Within SevenNet-0 (machine-learned potential), CaZnHf2O4F4 (Cm) is found to have a mean atomic volume of 12.2 Å^3/atom. Within PBEsol, ordered Ga0.6Al0.4Sb (Cm) is found to have a mean atomic volume of 28.8 Å^3/atom. Within r2SCAN, GaAlBAs3 (P3m1) is found to have a mean atomic volume of 19.8 Å^3/atom. Within SevenNet-0 (machine-learned potential), La2ScAlO6 (I4/m) is found to have a mean atomic volume of 12.2 Å^3/atom. Within PET-OMat-S (machine-learned potential), Al2B3N5 (C2) is found to have a mean atomic volume of 7.7 Å^3/atom. BaPd2PAs (Cm) was studied in PET-OMAD-S (machine-learned potential), where its mean atomic volume equals 20.6 Å^3/atom. Zn2NCl (Pna21) was studied in MACE-MPA-0+D3(BJ) (machine-learned potential), where its mean atomic volume equals 16.8 Å^3/atom. GeSb2S2Te2 (R3m) was studied in optB88-vdW, where its mean atomic volume equals 28.1 Å^3/atom. SbBr3 (C2/m) was studied in PBE+D3(BJ), where its mean atomic volume equals 33.9 Å^3/atom. In the lab, SbBr3 (P212121) shows a volume of 34.39 Å³/atom (diffraction). FeS (Pnma) was studied in WC, where its mean atomic volume equals 11.6 Å^3/atom. In experiments on FeS (P-62c), the volume is 15.10 Å³/atom (diffraction). Within SevenNet-l3i5 (machine-learned potential), LaCu2InO4 (C2/m) is found to have a mean atomic volume of 16.2 Å^3/atom. Within PET-OMat-S (machine-learned potential), In4PSb2As (Pm) is found to have a mean atomic volume of 32.0 Å^3/atom. Within PBE, phenacite-type Ge3N4 is found to have a mean atomic volume of 12.7 Å^3/atom. Ga4AlP2As3 (I-4m2) was studied in PET-OMat-S (machine-learned potential), where its mean atomic volume equals 22.5 Å^3/atom. CuBiO3 (R-3c) was studied in WC, where its mean atomic volume equals 13.3 Å^3/atom. Within PBEsol, AlIn5As6 (Cm) is found to have a mean atomic volume of 27.3 Å^3/atom.